* titanium oxydifluoride (P4/mmm, no. 123): r2SCAN volume 14 Å³ per atom
* As₂Au₃Ca₃Pb (P6̄2m, no. 189): r2SCAN volume 23 Å³ per atom
* Bi₂InLiTe₄ (R3̄m, no. 166): r²SCAN+rVV10 volume 31 Å³ per atom
* NaAsS2 (C2/c): PBEsol volume 22 Å³ per atom [experiment: NaAsS2 (P21/c): volume 23.13 Å³/atom (diffraction)]
* Mo₂CH (P4/mmm, no. 123): PBEsol volume 9 Å³ per atom
* Cs₂I₅LiPd (P4/mmm, no. 123): r²SCAN+rVV10 volume 40 Å³ per atom
* BRu₃Zr (Pm3̄m, no. 221): r2SCAN volume 14 Å³ per atom
* AsCsMoO₆ (Pnma, no. 62): r2SCAN volume 14 Å³ per atom
* F₆Pb₂Zn (I4/mmm, no. 139): r2SCAN volume 14 Å³ per atom
* calcium carbonate (R3m, no. 160): r2SCAN volume 11 Å³ per atom [experiment: CaCO3 (R-3c): volume 12.29 Å³/atom (298 K, diffraction)]
* BiPbTe (P3̄m1, no. 164): r²SCAN+rVV10 volume 36 Å³ per atom
* HfPbSe₄Tl₂ (C2/c, no. 15): r²SCAN+rVV10 volume 28 Å³ per atom [experiment: volume 27.82 Å³/atom (296 K, diffraction)]